Task: estimate the DFT (r2SCAN) result for Sc3InO2 in Pmmn.
Answer: unit-cell parameter a 3.501 Å, unit-cell edge length b 10.66 Å and c-axis length 5.791 Å

Task: estimate the DFT (r2SCAN) result for HfTa2Si2 in P4/mbm.
Answer: unit-cell parameter a 6.824 Å and c-axis length 3.483 Å

Q: What does DFT (r2SCAN) give for Co2PdNi6 in C2/m?
A: The unit-cell parameter a is 7.932 Å, the unit-cell edge length b is 3.519 Å and the c-axis length is 7.538 Å.

Task: estimate the DFT (r2SCAN) result for substitutional molybdenum on the cobalt site in Co2ZrSi2 in I4/mmm (substitution level 1/10).
Answer: unit-cell parameter a 3.757 Å, c-axis length 9.690 Å, ⟨d⟩ from the doped site to its 4 NNs 2.375 Å and volume change per atom 3.011 %

Q: What does DFT (PBEsol) give for substitutional zinc on the cobalt site in LaRh2CoB in P2/m (substitution level 1/6)?
A: The unit-cell parameter a is 4.076 Å, the unit-cell edge length b is 4.218 Å, the c-axis length is 4.219 Å, the ⟨d⟩ from the doped site to its 2 NNs is 2.232 Å and the volume change per atom is 0.889 %.

Task: estimate the rVV10 result for As substituting for N (3-fold site) in HgCN2 in P21/c (1 in 16).
Answer: unit-cell parameter a 5.546 Å, unit-cell edge length b 7.176 Å, c-axis length 7.242 Å, average distance from the dopant atom to the nearest neighboring atom 1.905 Å and volume change per atom 7.304 %

Task: estimate the r²SCAN+D3(BJ) result for Nb2CSSe in P3m1.
Answer: unit-cell parameter a 3.293 Å and c-axis length 8.794 Å

Q: What does DFT (r2SCAN) give for substitutional zirconium on the niobium site (14-fold site) in Ta2Nb2W7Mo in P3m1 (substitution level 1/6)?
A: The unit-cell parameter a is 4.541 Å, the c-axis length is 11.11 Å, the ⟨d⟩ from the doped site to its 14 NNs is 2.989 Å and the volume change per atom is 0.457 %.

Task: estimate the DFT (r2SCAN) result for substitutional zirconium on the yttrium site in YCu4 in Fmmm (substitution level 1/6).
Answer: unit-cell parameter a 4.464 Å, unit-cell edge length b 8.193 Å, c-axis length 8.202 Å, ⟨d⟩ from the doped site to its 16 NNs 2.925 Å and volume change per atom -1.411 %

Q: What does hybrid DFT (HSE06) give for Y3CuO6 in P-1?
A: The unit-cell parameter a is 3.563 Å, the unit-cell edge length b is 5.380 Å, the c-axis length is 6.835 Å, the D_calc is 5.528 g/cm^3, the average distance from each atom to its closest neighbor is 2.022 Å and the closest atom–atom distance is 1.824 Å.

Task: estimate the DFT (r2SCAN) result for MoBiO4 in Pnc2.
Answer: unit-cell parameter a 5.193 Å, unit-cell edge length b 5.450 Å and c-axis length 5.583 Å

Q: What does DFT (r2SCAN) give for substitutional mercury on the aluminum site in purple plague (AuAl2) (substitution level 1/16)?
A: The unit-cell parameter a is 6.049 Å, the ⟨d⟩ from the doped site to its 4 NNs is 2.743 Å and the volume change per atom is 1.917 %.

Task: estimate the DFT (r2SCAN) result for Ca2Pt3AgGe4 in P-4m2.
Answer: unit-cell parameter a 4.339 Å and c-axis length 10.18 Å

Task: estimate the DFT (r2SCAN) result for substitutional indium on the thallium site in Li2Tl in Cmcm (substitution level 1/12).
Answer: unit-cell parameter a 4.690 Å, unit-cell edge length b 10.20 Å, c-axis length 4.743 Å, ⟨d⟩ from the doped site to its 14 NNs 3.099 Å and volume change per atom -0.162 %

Task: estimate the DFT (r2SCAN) result for substitutional gallium on the aluminum site (site 3 of 4) in CaY3Al8 in R3m (substitution level 1/32).
Answer: unit-cell parameter a 5.571 Å, c-axis length 27.26 Å, ⟨d⟩ from the doped site to its 6 NNs 2.790 Å and volume change per atom -0.177 %

Task: estimate the DFT (r2SCAN) result for In3Se2S2 in R3m.
Answer: unit-cell parameter a 8.028 Å and c-axis length 19.48 Å

In the lab, CsAlCl4 (Pnma) shows a = 11.641, b = 7.116, c = 9.373 Å (diffraction, on the paper's own axes).
Task: estimate the hybrid DFT (HSE06) result for CsAlCl4 in Pnma.
Answer: unit-cell parameter a 11.92 Å, unit-cell edge length b 7.244 Å, c-axis length 9.624 Å, D_calc 2.411 g/cm^3, average distance from each atom to its closest neighbor 2.401 Å and closest atom–atom distance 2.134 Å

Task: estimate the DFT (r2SCAN) result for S substituting for Te in PdTeI in P42/mmc (1 in 8).
Answer: unit-cell parameter a 7.941 Å, c-axis length 5.661 Å, ⟨d⟩ from the doped site to its 4 NNs 2.612 Å and volume change per atom -1.606 %

In the lab, PbZrO3 (Pbam) shows a = 5.884, b = 11.787, c = 8.231 Å (100 K, diffraction, on the paper's own axes).
Task: estimate the DFT (r2SCAN) result for orthorhombic lead zirconate.
Answer: unit-cell parameter a 5.916 Å, unit-cell edge length b 11.83 Å and c-axis length 8.221 Å

Q: What does hybrid DFT (HSE06) give for Ag2HgGeS2Se2 in C2?
A: The unit-cell parameter a is 13.27 Å, the unit-cell edge length b is 5.755 Å and the c-axis length is 5.770 Å.

Q: What does DFT (r2SCAN) give for substitutional tellurium on the phosphorus site in ZnSiPAs in I212121 (substitution level 1/8)?
A: The unit-cell parameter a is 5.534 Å, the unit-cell edge length b is 5.546 Å, the c-axis length is 10.74 Å, the ⟨d⟩ from the doped site to its 4 NNs is 2.626 Å and the volume change per atom is 2.274 %.

Q: What does r²SCAN+D3(BJ) give for substitutional antimony on the tellurium site (site 2 of 2) in Pt2S2SeTe in P3m1 (substitution level 1/6)?
A: The unit-cell parameter a is 3.714 Å, the c-axis length is 20.78 Å, the ⟨d⟩ from the doped site to its 3 NNs is 2.603 Å and the volume change per atom is -0.722 %.

Q: What does DFT (r2SCAN) give for substitutional silver on the platinum site in PtPd3P in C2/m (substitution level 1/6)?
A: The unit-cell parameter a is 7.915 Å, the unit-cell edge length b is 7.784 Å, the c-axis length is 5.312 Å, the ⟨d⟩ from the doped site to its 2 NNs is 2.613 Å and the volume change per atom is 0.568 %.

Task: estimate the DFT (r2SCAN) result for Cl substituting for Se in kesterite Cu2ZnSnSe4 in I-4 (1 in 20).
Answer: unit-cell parameter a 5.704 Å, c-axis length 11.43 Å, ⟨d⟩ from the doped site to its 4 NNs 2.617 Å and volume change per atom 0.602 %